Simulation summary

crystal, space group, method, result
cubic Cu3VSe4, "P-43m, no. 215", DD-r2SCANH with spin-orbit coupling, DD-r²SCANH E_g(min. direct) − E_g(fundamental) 0.36 eV
monoclinic Li3ScBr6, "C2, no. 5", DFT-HSE06, atomic volume 25.6 Å3/atom
(110)-oriented cubic BaAuGa surface, "P2_13, no. 198", DFT-r2SCAN, work function Φ 2.34 eV
triclinic CsSb2Se4, "P-1, no. 2", r2SCAN+rVV10, crystallographic density D_x 5.29 g/cm³; energy above the lowest-energy combination of other phases -17 meV atom⁻¹; cohesive energy 3.07 eV per atom
cubic Lu3ThP4, "Pm-3m, no. 221", DFT-r2SCAN, net magnetic moment μ 0.00 μ_B/atom
(101)-oriented orthorhombic SrRhGe surface, "Pnma, no. 62", DFT-r2SCAN, surface energy 0.51 J/m^2
KNaSiO3, P21, DFT-HSE06, computed band gap 5.77 eV
triclinic Sr2Ca9O11, "P-1, no. 2", DFT-r2SCAN, self-trapping energy of the hole polaron 0.41 eV; ε_STH − ε_VBM 1.13 eV
Sr3H2(BH4)2F2, P21/c, a calculation of Ce³⁺'s light (PBEsol ΔSCF and a learned potential's force constants), width of each of the two Ce³⁺ emission bands at 300 K 386 meV
monoclinic Na2Zn2O3, "P2_1/c, no. 14", DFT-r2SCAN, ΔH_f -1.58 eV per atom
orthorhombic ThMgAg2Pb2, "Pmn2_1, no. 31", DFT-r2SCAN, atomic volume 25.3 Å3/atom
tetragonal AcRhSi3, "I4mm, no. 107", DFT-r2SCAN, net magnetic moment μ 0.00 μ_B/atom